First-principles data

With DFT (PBEsol), we obtain for Tl3NbS2Se2 (space group Fmm2) a theoretical smallest direct gap of 1.524 eV.
With MS2, we obtain for La2RuAlO6 (space group I4/m) a net magnetic moment of 0.10 μB/atom.
Calculations on TaSi5C6 (space group P3m1) with PET-MAD-S 1.6 (machine-learned potential) yield an elastic constant C44 of 112.8 GPa.
With r2SCAN+SOC, we obtain for LiAgAsCl (space group Pmmn) a theoretical band gap of 0.00 eV.
With GFN1-xTB (tight binding), we obtain for InGaN2 (space group Pmn2_1) (-1% biaxial strain in the (001) plane) a volume of 14.7 Å³/atom.
Calculations on NbNO (space group I4_1md) (+3% biaxial strain in the (001) plane, other dimensions held) with AM05 yield an energy relative to the unstrained cell of 38.17 meV/atom and a mean in-plane stress, positive in tension of 14.39 GPa.
With MACE-MPA-0 (machine-learned potential), we obtain for pre-perovskite PbTiO3 (space group I4/m) (+2% uniaxial strain along [110], other dimensions held) an energy relative to the unstrained cell of 1.504 meV/atom and a uniaxial stress, positive in tension of 1.470 GPa.
With HSE06@PBE, we obtain for Tl6SiGeF14 (space group Cmmm) (at 1.5 GPa) a theoretical smallest direct gap of 4.563 eV.
Calculations on Ni4B3 (space group C2/c) with DFT (PBE) (remark: doubtful: it includes the strain energy of another functional's geometry) yield a formation energy of -0.25 eV/atom. In experiments on Ni4B3 (orthorhombic, Pnma), the formation enthalpy is -179.1 kJ/mol (298 K).
With DFT (PBEsol), we obtain for ScInGa2O6 (space group P-3m1) a bulk modulus of 191 GPa.
Calculations on InAl5As6 (space group Pmm2) with DFT (PBEsol) yield a theoretical smallest direct gap of 1.179 eV.
Calculations on Si2GeO6 (space group C2) with SCAN yield a theoretical band gap of 5.20 eV.
With PBE+D3(BJ), we obtain for WMoS2Se2 (space group Cm) (-0.5% biaxial strain in the (100) plane) a volume of 18.4 Å³/atom.
With r2SCAN meta-GGA, we obtain for CdScGaC2 (space group P-4m2) (remark: without LO-TO splitting) a highest zone-center phonon frequency of 474 cm-1.
With DFT (PBEsol), we obtain for BaVS3 (space group P6_3/mmc) a volume of 21.1 Å³/atom. Measurements on it find a volume of 21.97 Å³/atom (diffraction).
Calculations on phenacite-type Ge3N4 (-0.5% biaxial strain in the (0001) plane) with DFT (PBE) yield a volume of 12.8 Å³/atom.
With DFT (PBE), we obtain for GeZn2O4 (space group I-42m) a density of 4.645 g/cm³, a mean distance to the nearest neighbour of 1.843 Å, a lattice constant a of 4.809 Å, a lattice constant c of 8.267 Å and a mean distance from the Zn site to its 4 nearest neighbours of 2.000 Å. As measured, GeZn2O4 (hexagonal, R-3) has a density of 4.82 g/cm³.
With vdW-DF, we obtain for MoSTe (space group P-3m1) a theoretical band gap of 0.27 eV.
With MS2, we obtain for Mg4NSbI2 (space group I-4m2) (remark: doubtful: it includes the strain energy of another functional's geometry) a formation energy of -0.48 eV/atom.
With WC, we obtain for GaBSb2 (space group R3m) (remark: doubtful) a density of states within about 0.2 eV of the Fermi level of 0.066 states/eV per atom.
Calculations on NaCaBO3 (space group C2/c) with SevenNet-l3i5+D3(BJ) (machine-learned potential) yield a lowest optical phonon at the zone centre (negative if imaginary) of -51.29 cm⁻¹.
With DFT (PBEsol), we obtain for RuPtNi6 (space group Pmm2) a density of 11.76 g/cm³, a mean distance to the nearest neighbour of 2.491 Å, a lattice constant a of 4.129 Å, a lattice constant b of 5.052 Å, a lattice constant c of 4.388 Å and a mean distance from the Ru site to its 12 nearest neighbours of 2.523 Å.
Calculations on Co3InPbS2 (space group R-3m) (-1.5% biaxial strain in the (0001) plane) with DFT (PBEsol) yield an energy relative to the unstrained cell of 6.025 meV/atom and a mean in-plane stress, positive in tension of -4.152 GPa.
Calculations on spinel MgGa2O4 (space group Fd-3m) (-2% biaxial strain in the (001) plane) with HSE06@PBE yield a theoretical smallest direct gap of 4.749 eV.